HSE06@PBE predicts that cubic ordered Al0.25Ga0.75P (space group P-43m, cubic) ((001) plane strained biaxially by +3%) has a calculated band gap of 1.80 eV.
GW (G₀W₀@PBE) predicts that Ge4STe3 (space group Pm) has a calculated smallest direct gap of 0.447 eV.
DFT-LDA gives trigonal PdCo2 (space group P-3m1, trigonal) (uniaxial strain ε = -1.5% along [0001]) a net magnetization of 1.24 μB per atom.
GGA-PBEsol predicts that hexagonal Ti (space group P6/mmm, hexagonal) (under 8 GPa) (remark: doubtful: the average over energy may be far from the value at the Fermi level itself, and can even change the other way) has a DOS near E_F (about ±0.2 eV) of 0.937 states/eV per atom.
PET-OMat-S (machine-learned potential) predicts that trigonal Ni2Pd (space group P-3m1, trigonal) (+2% strain along [0001], no Poisson relaxation) has a ΔE vs. the undeformed cell of 4.907 meV atom⁻¹ and a uniaxial stress (+ tensile, − compressive) of 6.125 GPa.
GGA-PBE predicts that ScNi6AsP3 (space group P-6m2) (+1.2% uniaxial strain along [0001]) has a DOS near E_F (about ±0.4 eV) of 0.561 states/eV per atom, a ΔE vs. the undeformed cell of 0.848 meV atom⁻¹ and a uniaxial stress (+ tensile, − compressive) of 2.015 GPa.
optB86b-vdW+U predicts that trigonal MnLi2N2 (space group P-3m1, trigonal) (uniaxial strain ε = +0.75% along [1-100]) has a net magnetization of 0.60 μB per atom.
PBE+D3(BJ) gives trigonal S (space group P3_121, trigonal) ((0001) plane strained biaxially by +0.75%) a ΔE vs. the undeformed cell of 0.018 meV atom⁻¹ and an average of the two in-plane principal stresses (tension taken as positive) of 0.128 GPa.
PET-OMat-S+D3(BJ) (machine-learned potential) gives rhombohedral MoSTe (space group R3m, rhombohedral) (+2% strain along [1-100], no Poisson relaxation) a lowest optical-branch frequency at the BZ center (negative for an imaginary mode) of 163.7 cm⁻¹.
PBE+U predicts that monoclinic V8K2CsO17 (space group Cm, monoclinic) has a net magnetization of 0.32 μB per atom.
Stillinger-Weber (force field) gives orthorhombic ordered Cd0.5Hg0.5Se (space group Pmn2_1, orthorhombic) a compression modulus of 53 GPa.
EAM (force field) gives rhombohedral Cu7Mo6 (space group R-3m, rhombohedral) ((0001) plane strained biaxially by +2%) a volume per atom of 14.3 Å^3/atom.
DFT-LDA predicts that trigonal NbVN2 (space group P-3m1, trigonal) (remark: doubtful: it includes the strain energy of another functional's geometry) has an E_form of -1.43 eV atom⁻¹.
GGA-PBE predicts that HfGeO4 (space group I41md) has an E_form of -2.46 eV atom⁻¹.
GGA-PBE predicts that monoclinic HfO2 (space group P2_1/c, monoclinic) ((001) plane strained biaxially by +2%) has a conduction-band effective mass of 1.48 m_0.
GGA-PBE predicts that trigonal Al6Ta3Hf3C10 (space group P3m1, trigonal) (under 10 GPa) has a volume per atom of 11.1 Å^3/atom.
PET-OMat-S+D3(BJ) (machine-learned potential) gives Al2O3 (space group Pna21) (+1% biaxial strain in the (001) plane) a ΔE vs. the undeformed cell of 2.564 meV atom⁻¹ and an average of the two in-plane principal stresses (tension taken as positive) of 4.460 GPa.
GGA-PBE predicts that 1T-VTe2 (space group P-3m1) has a DOS near E_F (about ±0.2 eV) of 0.684 states/eV per atom, a degree of spin polarisation around E_F of 1.66 % and a largest atomic spin magnetic moment of 0.675 μ_B.
DFT-LDA gives trigonal MoNbSSe3 (space group P3m1, trigonal) a DOS near E_F (about ±0.2 eV) of 0.485 states/eV per atom.
vdW-DF-cx gives trigonal ordered InTe0.25Se0.5S0.25 (space group P3m1, trigonal) (remark: doubtful: the gap is so narrow that the bands may be inverted) a conduction-band effective mass of 0.06 m_0.
GGA-PBE gives tetragonal ordered SrZr0.5Ti0.5O3 (space group P4/mmm, tetragonal) (remark: doubtful) a conduction-band effective mass of 0.70 m_0.
GGA-PBE predicts that trigonal ordered Cd0.75Zn0.25Te (space group P3m1, trigonal) has a conduction-band effective mass of 0.06 m_0.
GGA-PBE predicts that tetragonal Sn4O5 (space group I4/m, tetragonal) has a calculated band gap of 0.00 eV.
r²SCAN+rVV10 gives orthorhombic Ni2OSBr2 (space group Pmm2, orthorhombic) a DOS near E_F (about ±0.2 eV) of 0.320 states/eV per atom, a degree of spin polarisation around E_F of 89.59 % and a largest atomic spin magnetic moment of 0.977 μ_B.
GGA-PBEsol gives tetragonal SnNbBa2O6 (space group P4/mmm, tetragonal) a volume per atom of 14.3 Å^3/atom.
HSE06@PBE gives monoclinic Sn3CdO4 (space group Cm, monoclinic) a calculated band gap of 1.48 eV.
PET-OMat-S (machine-learned potential) predicts that trigonal MgPbS2 (space group P3m1, trigonal) has a lowest optical-branch frequency at the BZ center (negative for an imaginary mode) of 39.18 cm⁻¹.
GGA-PBE gives 2H-SiC a mass density of 3.155 g cm⁻³, a mean nearest-neighbour (NN) spacing of 1.896 Å, a lattice parameter along the a axis of 3.097 Å, a c of 5.083 Å and a smallest separation between any silicon atom and another atom of 1.896 Å. Experimentally, it has a density of 3.214 g/cm³ (2H) and a = 3.082, c = 5.039 Å (α, hexagonal).
CHGNet 0.3.0 (machine-learned potential) gives NaCl-type RbBr a volume per atom of 44.0 Å^3/atom. In experiments on RbBr (Fm-3m), the volume is 40.65 Å³/atom (diffraction).
GGA-PBE gives GeSiO4 (space group C2221) a conduction-band effective mass of 0.54 m_0.
MACE-MPA-0 (machine-learned potential) gives rhombohedral Ti4C3N (space group R-3m, rhombohedral) ((0001) plane strained biaxially by -0.75%) a ΔE vs. the undeformed cell of 2.153 meV atom⁻¹ and an average of the two in-plane principal stresses (tension taken as positive) of -4.596 GPa.
LDA (VWN) gives cubic TiMnCo2 (space group Fm-3m, cubic) (fixed Co2MnGa cell) a net magnetization of 1.20 μB per atom.